Simulation summary

Formula & Symmetry & Case & expt. & Method & Remark & Result \\
\hline
Mo3Si & Pm-3n & (110) surface, outer planes as cut: Si2/Mo2/Mo2/Mo2 at depths of 0.0/0.9/1.7/2.6 Å & - & rev-vdW-DF2 & not checked against measurements & WF 4.8 eV \\
cubic ruthenium monoaluminide (RuAl) & Pm-3m, #221 & crystal surface cut parallel to the (5 5 -1) plane, unreconstructed, vicinal to (110), most stable step-edge termination (PBEsol, mid-range chemical potentials), lowest-coordinated atom 7-fold Al, excess of 0.5 Al atoms per period relative to bulk plus terraces & - & DFT (PBEsol) & not checked against measurements & WF 4.8 eV \\
cubic metallic rhodium (Rh) & Fm-3m, #225 & (100) facet, 17.1 Å slab model cut between planes separated by 1.90 Å, atomic positions optimized in a (1×1) cell & work function 5.11 eV ((100) face) & r2SCAN meta-GGA & - & WF 5.1 eV \\
ZrSi2 & Cmcm & (110) surface, outer planes as cut: Si/Zr/Zr/Si at depths of 0.0/0.5/1.3/1.8 Å, axes: 3.7 × 14.8 × 3.7 Å & ZrSi2 (Cmcm): work function 3.95 eV & r²SCAN+rVV10//rev-vdW-DF2 & not checked against measurements & WF 4.3 eV \\
tetragonal tantalum trialuminide (TaAl3) & I4/mmm, #139 & (100) facet, D022 structure, 15.3 Å slab, relaxed in the 1×1 cell, cut between atomic planes 1.92 Å apart, with Ta and Al outermost on both sides & TaAl3 (phase not stated): work function 3 eV (1500 K, approximate) & r2SCAN meta-GGA & - & WF 4.4 eV \\
cubic copper (Cu) & Fm-3m, #225 & (331) facet, stepped surface with (111) terraces, unreconstructed & Cu (Fm-3m): work function 4.7 eV (photoelectric) & r²SCAN+rVV10 on rescaled PBEsol geometries & not checked against measurements & WF 4.5 eV \\
moly disilicide (MoSi2) & - & crystal surface cut parallel to the (2 2 -1) plane, C11b structure, unreconstructed, vicinal to (110), lowest-energy edge termination in PBEsol at midway chemical potentials, whose least coordinated atom is Si with 5 neighbours, with 1 more Si atom per period than the crystal and its terraces would have & - & LDA on rescaled PBEsol geometries & not checked against measurements & WF 4.5 eV \\
cubic wolfram (W) & Im-3m, #229 & (310) facet, stepped surface with (110) terraces, unreconstructed & work function 4.5 eV ((310) face, cold field emitter) & RPBE on rescaled PBEsol geometries & not checked against measurements & WF 3.9 eV \\
hexagonal vanadium disilicide (VSi2) & P6_222, #180 & (10-10) facet, outer planes as cut: Si2/V/Si2/Si at depths of 0.0/0.6/1.3/1.9 Å & VSi2 (P6422): work function 4.63 eV (photoemission in ultrahigh vacuum) & r²SCAN+rVV10//rev-vdW-DF2 & not checked against measurements & WF 4.8 eV \\
cubic cobalt monosilicide (CoSi) & P2_13, #198 & (310) facet, outer planes as cut: Si/Co/Si/Co at depths of 0.0/0.1/0.4/0.6 Å & CoSi (P213): work function 4.87 eV (polycrystal) & RPBE//rev-vdW-DF2 & not checked against measurements & WF 4.5 eV \\
cubic iridium (Ir) & Fm-3m, #225 & (221) facet, stepped surface with (111) terraces, unreconstructed & Ir (fcc, Fm-3m): work function 5.27 eV & DFT (PBEsol) & not checked against measurements & WF 5.3 eV \\
orthorhombic iridium monosilicide (IrSi) & Pnma, #62 & (001) facet, outer planes as cut: Si/Ir/Ir/Si at depths of 0.0/0.9/1.4/2.3 Å, axes: 5.6 × 3.3 × 6.3 Å & IrSi (Pnma): work function 5.08 eV (photoemission in UHV) & RPBE//rev-vdW-DF2 & not checked against measurements & WF 4.7 eV \\
NiSi & Pnma & (101) surface, outer planes as cut: Si/Ni/Ni/Ni2 at depths of 0.0/0.1/0.2/1.6 Å, axes: 5.2 × 3.4 × 5.6 Å & NiSi (Pnma): work function 4.82 eV & rev-vdW-DF2 & not checked against measurements & WF 4.8 eV \\
bare Nb(110) & - & - & - & r²SCAN+rVV10 & - & WF 4.7 eV \\
PtSi & Pnma & (110) surface, outer planes as cut: Si/Si/Pt2/Si at depths of 0.0/0.4/1.0/1.5 Å, axes: 5.7 × 3.6 × 6.0 Å & PtSi (Pnma): work function 5.4 eV (approximate mid-value of reported values) & RPBE//rev-vdW-DF2 & not checked against measurements & WF 4.6 eV \\
cubic molybdenum (Mo) & Im-3m, #229 & (411) facet, stepped surface with (211) terraces, unreconstructed & Mo (bcc, Im-3m): work function 4.6 eV & LDA on rescaled PBEsol geometries & not checked against measurements & WF 4.1 eV \\
tetragonal vanadium trialuminide (VAl3) & I4/mmm, #139 & (103) facet, outer planes as cut: V/Al/Al/Al at depths of 0.0/0.6/1.1/1.7 Å, axes: 3.8 × 3.8 × 8.3 Å & - & rev-vdW-DF2 & not checked against measurements & WF 3.9 eV \\
Ta(110) under 1.5% of biaxial tension & - & - & - & RPBE & - & WF 4.6 eV \\
orthorhombic rhodium monosilicide (RhSi) & Pnma, #62 & (201) facet, outer planes as cut: Rh/Si/Si/Rh at depths of 0.0/0.3/0.7/1.1 Å, axes: 5.6 × 3.1 × 6.4 Å & - & optB88-vdW//rev-vdW-DF2 & not checked against measurements & WF 4.8 eV \\
orthorhombic titanium monosilicide (TiSi) & Pnma, #62 & (110) facet, outer planes as cut: Si/Ti/Ti/Si at depths of 0.0/0.4/0.9/1.3 Å, axes: 6.5 × 3.6 × 5.0 Å & - & r²SCAN+rVV10//rev-vdW-DF2 & not checked against measurements & WF 4.4 eV \\
Al3Ti & I4/mmm & (103) surface, outer planes as cut: Al/Al/Al/Ti at depths of 0.0/0.6/1.1/1.7 Å, axes: 3.8 × 3.8 × 8.6 Å & - & optB88-vdW//rev-vdW-DF2 & not checked against measurements & WF 4.0 eV \\
cubic ruthenium monosilicide (RuSi) & Pm-3m, #221 & (100) facet, outer planes as cut: Si/Ru/Si/Ru at depths of 0.0/1.5/2.9/4.4 Å & - & RPBE//rev-vdW-DF2 & not checked against measurements & WF 5.2 eV \\
hexagonal pentatitanium trisilicide (Ti5Si3) & P6_3/mcm, #193 & (10-10) facet, outer planes as cut: Ti2/Si2/Si2/Ti2 at depths of 0.0/0.4/1.8/2.1 Å & Ti5Si3 (P63/mcm): work function 3.71 eV & RPBE//rev-vdW-DF2 & not checked against measurements & WF 3.7 eV \\
bare ZrN(100) & - & - & - & r²SCAN+rVV10 & - & WF 2.3 eV \\
Ru(0001), with a full layer of H in fcc hollows & - & - & - & r²SCAN+rVV10 & - & WF 5.1 eV \\
cubic nickel monoaluminide (NiAl) & Pm-3m, #221 & (210) facet, off-axis (110), non-reconstructed, step termination of second-lowest PBEsol energy at midpoint μ, min. coordination 8 at Ni, Al deficiency of 0.5 atoms/period after accounting for bulk and terraces & NiAl (Pm-3m): work function 4.8 eV (single crystal, (110) face) & DFT (PBEsol) & not checked against measurements & WF 4.6 eV \\
ZrAl3 & I4/mmm & (101) surface, outer planes as cut: Zr/Al/Al/Al at depths of 0.0/0.5/1.0/1.5 Å, axes: 4.0 × 4.0 × 17.3 Å & ZrAl3 (phase not stated): work function 3.31 eV (1400 K, approximate) & rev-vdW-DF2 & not checked against measurements & WF 3.7 eV \\
orthorhombic dinickel silicide (Ni2Si) & Pnma, #62 & (111) facet, outer planes as cut: Si/Si/Ni2/Si at depths of 0.0/0.2/0.4/0.6 Å, axes: 5.0 × 3.7 × 7.0 Å & Ni2Si (Pnma): work function 4.79 eV (polycrystal) & optB88-vdW//rev-vdW-DF2 & not checked against measurements & WF 4.9 eV \\
IrAl & Pm-3m & (211) surface & - & r²SCAN+rVV10//rev-vdW-DF2 & not checked against measurements & WF 4.7 eV \\
tetragonal niobium trialuminide (NbAl3) & I4/mmm, #139 & (103) facet, outer planes as cut: Al/Al/Al/Nb at depths of 0.0/0.6/1.2/1.7 Å, axes: 3.8 × 3.8 × 8.6 Å & - & r²SCAN+rVV10//rev-vdW-DF2 & not checked against measurements & WF 3.9 eV \\
cubic titanium(III) nitride (TiN) & Fm-3m, #225 & (111) facet, stepped slab, thickness 17.1 Å, in-plane cell 5.98 Å × 5.98 Å, cell angle 60° & - & r2SCAN meta-GGA & r2SCAN probably overstates the clean faces' magnetism & WF (the lower of its 2 distinct values) 2.0 eV; WF (the higher of its 2 distinct values) 4.5 eV \\
hexagonal WAl5(10-11) & P6_322, #182 & outer planes as cut: Al/Al/Al/Al at depths of 0.0/0.3/0.6/0.9 Å, number 1 by rising energy of 2 such terminations, which differ deeper down & - & RPBE//rev-vdW-DF2 & not checked against measurements & WF 4.3 eV \\